- stannite Cu₂HgSiTe₄ (I4̄2m): DFT-r2SCAN (remark: without LO-TO splitting) highest zone-center phonon 350 cm⁻¹
- WMoN (P4/nmm), constrained to the VMoN lattice: SevenNet-0 (machine-learned potential) (remark: without LO-TO splitting) highest zone-center phonon 594 cm⁻¹
- Ti₂ZrNi (P4/mmm): DFT-HSE06 (remark: without LO-TO splitting) highest zone-center phonon 257 cm⁻¹
- P2Se5 (Fdd2): DFT-PBEsol (remark: without LO-TO splitting) highest zone-center phonon 406 cm⁻¹
- Y₃Co₂Zn (P4/mmm): HISS (remark: without LO-TO splitting) highest zone-center phonon 175 cm⁻¹
- Sr₂CdPbTe₄ (P2/m): DFT-r2SCAN (remark: without LO-TO splitting) highest zone-center phonon 137 cm⁻¹
- TiNbCN (P4/mmm), constrained to the ZrNbCN lattice: DFT-r2SCAN (remark: without LO-TO splitting) highest zone-center phonon 478 cm⁻¹
- In3Al3P5Bi (Cm): DFT-HSE06 (remark: without LO-TO splitting) highest zone-center phonon 431 cm⁻¹
- CoSi (Pnma): SevenNet-0 (machine-learned potential) (remark: without LO-TO splitting) highest zone-center phonon 399 cm⁻¹; vs experiment: CoSi (B20 cubic, P213): highest zone-centre phonon = 423.4 cm⁻¹ (single crystal, 40 K, inelastic neutron scattering)
- NiCuSn (I4/mmm): PET-OMAD-S (machine-learned potential) (remark: without LO-TO splitting) highest zone-center phonon 235 cm⁻¹
- SrCa₄CdSe₆ (C2/m), biaxially strained by -3.6% in the (010) plane: DFT-r2SCAN (remark: without LO-TO splitting) highest zone-center phonon 248 cm⁻¹
- Ba₃Sc₂Cu₂O₅Te₂ (I4/mmm): BEEF-vdW (remark: without LO-TO splitting) highest zone-center phonon 697 cm⁻¹
- HfZr₄S₃Se₇ (P3m1), ε_[112̄0] = +3%, uniaxial: CHGNet 0.3.0+D3(BJ) (machine-learned potential) (remark: without LO-TO splitting) highest zone-center phonon 286 cm⁻¹
- Sc₂AlP (Cmcm): PET-OMat-S (machine-learned potential) (remark: without LO-TO splitting) highest zone-center phonon 401 cm⁻¹
- CaMgPb (Pnma): DFT-PBEsol (remark: without LO-TO splitting) highest zone-center phonon 237 cm⁻¹
- LaCoNiAs2 (I-4m2), -1% uniaxial strain along [001]: DFT-PBEsol (remark: without LO-TO splitting) highest zone-center phonon 253 cm⁻¹
- Mg2Hg2SSeTe2 (Cmm2): PET-OMAD-S (machine-learned potential) (remark: without LO-TO splitting) highest zone-center phonon 322 cm⁻¹
- M-type LuTaO₄, ε_[001] = -1.5%, uniaxial: DFT-r2SCAN (remark: without LO-TO splitting) highest zone-center phonon 832 cm⁻¹
- LaRu2Ga2 (I4/mmm): PET-OMAD-S (machine-learned potential) (remark: doubtful: it relaxed to a cell whose proportions differ from the given one's by over 8%; without LO-TO splitting) highest zone-center phonon 255 cm⁻¹
- KSnAs (P3m1): DFT-PBEsol (remark: without LO-TO splitting) highest zone-center phonon 212 cm⁻¹
- CsNO₂ (Imm2): Hartree-Fock (remark: without LO-TO splitting) highest zone-center phonon 1586 cm⁻¹
- Ag₂Pt₅ (I4/mmm): PET-MAD-S 1.6 (machine-learned potential) (remark: without LO-TO splitting) highest zone-center phonon 173 cm⁻¹
- Y2In2S (R-3m), +2% biaxial strain in the (0001) plane, other dimensions held: PET-MAD-S 1.6 (machine-learned potential) (remark: without LO-TO splitting) highest zone-center phonon 298 cm⁻¹
- Sr3SSe2 (P-3m1), at 2 GPa: DFT-PBEsol (remark: without LO-TO splitting) highest zone-center phonon 242 cm⁻¹
- ordered InAs₀.₅Sb₀.₅ (Pmm2): PET-OMAD-S (machine-learned potential) (remark: without LO-TO splitting) highest zone-center phonon 211 cm⁻¹
- Hg₂Zn₃Se₄Te (R3m), biaxially strained by -1% in the (0001) plane: DFT-r2SCAN (remark: without LO-TO splitting) highest zone-center phonon 232 cm⁻¹
- PbSO (P2₁2₁2): rVV10 (remark: without LO-TO splitting) highest zone-center phonon 490 cm⁻¹
- Sc5Co4Ni (P4/mmm), +2.4% uniaxial strain along [100], other dimensions held: SevenNet-l3i5 (machine-learned potential) (remark: without LO-TO splitting) highest zone-center phonon 282 cm⁻¹
- Ag₂MnPbSe₄ (I4̄2m): DFT-r2SCAN (remark: without LO-TO splitting) highest zone-center phonon 231 cm⁻¹
- Mg₂ZrCu₄Ge (P4/mmm): DFT-HSE06 (remark: without LO-TO splitting) highest zone-center phonon 303 cm⁻¹
- Cu₃O (P6₃22), constrained to the Cu₃N lattice: DFT-r2SCAN (remark: without LO-TO splitting) highest zone-center phonon 420 cm⁻¹
- ordered HgS₀.₈Te₀.₂ (I4̄m2): SevenNet-0 (machine-learned potential) (remark: without LO-TO splitting) highest zone-center phonon 240 cm⁻¹